rhombohedral C1 In1 Ta2 (R3m, No. 160) was studied in DFT (r2SCAN) (remark: without LO-TO splitting), where its highest Γ-point phonon frequency equals 651 1/cm. orthorhombic Ge3 Se1 Te2 (Immm, No. 71) was studied in BLYP (remark: doubtful: it includes the strain energy of another functional's geometry), where its ΔH_f equals 0.0 eV per atom. Within evGW@r²SCAN, triclinic Al3 Ga1 O4 (P1, No. 1) (+2.4% uniaxial strain along [001]) is found to have a computed band-gap energy of 4.8 eV. Within DFT (r2SCAN), rhombohedral Al1 As4 B3 (R3m, No. 160) (at 8 GPa) is found to have a relative volume change of -6.107 %. Within DFT-PBEsol, L12 NbRu3 is found to have a N(E) within ~0.2 eV of E_F of 1.091 states/eV per atom and an average Fermi velocity of 4.979 10⁵ m/s. Within DFT (LDA), orthorhombic Ga2 N4 Si1 Zn1 (Pmm2, No. 25) is found to have a computed minimum vertical band gap of 1.329 eV. hexagonal Al1 C1 La1 O1 (P6_3mc, No. 186) was studied in DFT-PBEsol (remark: doubtful: two programs disagree under PBEsol), where its lattice thermal conductivity in the c direction at 300 K equals 11.69 W/m·K. Within WC, monoclinic Al1 Au1 Mg2 Pd1 (C2/c, No. 15) (remark: doubtful: it includes the strain energy of another functional's geometry) is found to have a ΔH_f of -0.6 eV per atom. orthorhombic Y3 Zn2 (Cmmm, No. 65) was studied in DFT-PBEsol, where its ΔH_f equals -0.2 eV per atom. monoclinic S2 Se4 Ti2 Zr1 (C2, No. 5) was studied in hybrid DFT (HSE06), where its computed band-gap energy equals 0.6 eV. Within r²SCAN+SOC, Ca3YPt4Cd2 (C2) is found to have a N(E) within ~0.4 eV of E_F of 0.413 states/eV per atom. trigonal Cs1 H1 Na1 P1 (P3m1, No. 156) was studied in rMGGAC, where its computed band-gap energy equals 1.9 eV. PbTiO3 (P21/m) was studied in DFT (r2SCAN) (remark: without LO-TO splitting), where its highest Γ-point phonon frequency equals 803 1/cm. When PbTiO3 (tetragonal perovskite, P4mm) is measured, the highest zone-centre phonon is 626.8 cm⁻¹ (ceramic, 300 K, unpolarised Raman). Within DFT-PBEsol, tetragonal Ag1 Ga2 Y3 (P4/mmm, No. 123) (on the lattice of Sc3AgGa2) is found to have a N(E) within ~0.2 eV of E_F of 0.662 states/eV per atom. SnGeO4 (I-4m2) (at 20 GPa) was studied in hybrid DFT (HSE06), where its computed band-gap energy equals 4.1 eV. Within DFT-PBEsol, tetragonal Au4 Sc1 (I4/m, No. 87) (+2.4% uniaxial strain along [110]) (remark: without LO-TO splitting) is found to have a highest Γ-point phonon frequency of 224 1/cm. Within DFT-PBEsol, monoclinic As2 Ba1 O8 Ti1 (C2/m, No. 12) is found to have a G_Hill of 37.73 GPa, an isotropic Young's modulus in the Voigt–Reuss–Hill (VRH) scheme of 92.15 GPa, a Poisson's ratio ν_H in the Hill approximation of 0.221, a longitudinal sound velocity v_l (polycrystalline) of 4.925 km/s and a polycrystalline shear wave velocity of 2.947 km/s. trigonal Co2 Ga3 (P-3m1, No. 164) was studied in DFT-PBEsol (remark: without LO-TO splitting), where its highest Γ-point phonon frequency equals 288 1/cm. Within DFT-PBEsol, Mg2Zn3S2Te3 (R3m) (remark: without LO-TO splitting) is found to have a highest Γ-point phonon frequency of 327 1/cm. Within TM, orthorhombic Co1 Mo4 Nb1 (Cmmm, No. 65) (on the lattice of NbWMo4) is found to have a net magnetic moment μ of 0.3 Bohr magnetons per atom. Within PET-OMat-S (machine-learned potential), orthorhombic Ba1 S4 Tl2 (Cccm, No. 66) is found to have a G_Hill of 12.75 GPa, an isotropic Young's modulus in the Voigt–Reuss–Hill (VRH) scheme of 32.87 GPa, a Poisson's ratio ν_H in the Hill approximation of 0.289, a longitudinal sound velocity v_l (polycrystalline) of 2.852 km/s, a polycrystalline shear wave velocity of 1.555 km/s and a Θ_D (elastic) of 165.6 K. Within MACE-MPA-0 (machine-learned potential), cubic Cu7 Pd1 (Fm-3m, No. 225) is found to have a lowest zone-center optical phonon frequency (negative if imaginary) of 92.30 1/cm. Within r²SCAN+SOC, tetragonal As1 Ba1 Ge1 Rh2 (I4mm, No. 107) (+3% biaxial strain in the (001) plane) is found to have a computed band-gap energy of 0.0 eV. Within DFT-PBEsol, cubic Pd1 Zr3 (Pm-3n, No. 223) (remark: doubtful) is found to have a bulk resistivity at room temperature of 73 μΩ-cm.